According to DFT (PBEsol), a (110) film of BaTe (about 10 Å thick, with Pb for the outermost Ba) has an ionization potential of 5.3 eV.
At the DFT-LDA level, a two-dimensional crystal of 3R-MoSSe (1 ML) (remark: doubtful) shows an ionization potential of 6.2 eV.
According to r2SCAN meta-GGA, a (111) slab of c-Si (slab thickness 15.7 Å, H-passivated) has an ionization potential of 4.9 eV.
At the r2SCAN meta-GGA level, a (110) slab of orthorhombic LaSO (No. 64) (thickness t = 8.0 Å) shows an ionization potential of 3.9 eV.
At the DFT (PBE) level, a (11-20) slab of hexagonal Ge3C (No. 186) (thickness t = 3.7 Å) shows an ionization potential of 4.2 eV.
At the DFT (PBEsol) level, the (110) surface of rutile GeO2 (P42/mnm) (12.7 Å film) shows an ionization potential of 7.8 eV.
At the r2SCAN meta-GGA level, a (11-20) slab of rhombohedral InScO3 (No. 161) (thickness t = 10.8 Å) shows an ionization potential of 6.9 eV.
According to PBE+D3(BJ), a two-dimensional crystal of orthorhombic Sb2Se3 (No. 62) (1 ML) has an ionization potential of 5.2 eV. As measured, Sb2Se3 (orthorhombic, Pbnm setting, Pnma) has an ionisation energy of 5.13 eV ((100) face, XPS valence band edge and secondary electron cut-off).